First-principles data

## xenotime terbium(III) phosphate
PBE0 results
average volume per atom: 12.1 Å3/atom
measured: volume = 12.18 Å³/atom (diffraction)

## orthorhombic Na$_2$ZnSn$_2$S$_6$ (sodium zinc tin sulfide) in #43
HSE06 results
average volume per atom: 26.2 Å3/atom
measured: volume = 25.28 Å³/atom (293 K, diffraction)

## olivine-type lithium magnesium orthophosphate
HSE06 results
average volume per atom: 10.0 Å3/atom
measured: volume = 10.05 Å³/atom (diffraction)

## chalcopyrite silver aluminum ditelluride
rev-vdW-DF2 results
average volume per atom: 30.8 Å3/atom
measured: volume = 29.31 Å³/atom (diffraction)